Task: estimate the r2SCAN meta-GGA result for SnSi7 (Amm2).
Answer: lowest zone-centre optic mode frequency (negative when imaginary) 69.64 1/cm, isotropic average of the lattice thermal conductivity tensor at room temperature 49.71 W m⁻¹ K⁻¹ and lattice thermal conductivity (κ_xx + κ_yy + κ_zz)/3 at room temperature with one isotope per element 55.07 W m⁻¹ K⁻¹

Task: estimate the DFT (PBEsol) result for NbCo2 (Immm).
Answer: lattice constant a 2.683 Å, lattice parameter b 3.507 Å, c 7.985 Å, mass density 9.318 g/cc and ⟨d_NN⟩ 2.509 Å

Q: What does HSE06 hybrid DFT give for CdZn4Se5 (I-4m2) (on the lattice of MgZn4Se5)?
A: The calculated energy band gap is 2.15 eV.
In the lab, Cd0.2Zn0.8Se (alloy, zincblende, F-43m) shows a band gap of 2.37 eV (film, 300 K, spectroscopic ellipsometry).

Task: estimate the optB88-vdW result for Ge2P3N (P2_1).
Answer: ΔH_f 0.13 eV atom⁻¹

Task: estimate the WC result for YInO3 (yttrium indium oxide) (Cm) (remark: doubtful: it includes the strain energy of another functional's geometry).
Answer: mixing energy relative to Y2O3 and In2O3 in the C2/m structure 16.68 meV atom⁻¹

Task: estimate the PBE0 result for La3AuS6 (P-1) (biaxial ε_∥ = -3.6%, (001) plane).
Answer: lowest zone-centre optic mode frequency (negative when imaginary) 48.42 1/cm

Q: What does DFT (PBEsol) give for GdScO3 (Pnma) (-1% uniaxial strain along [001]) (remark: without LO-TO splitting)?
A: The highest phonon wavenumber at q = 0 (without LO–TO splitting) is 657 1/cm.
Experiment gives unstrained GdScO3 (Pnma) a highest zone-centre phonon of 669 cm⁻¹ (single crystal, polarized Raman scattering at room temperature).

Q: What does HSE06 hybrid DFT give for Na2CdZnP2 (P-6m2)?
A: The ΔH_f is -0.37 eV atom⁻¹.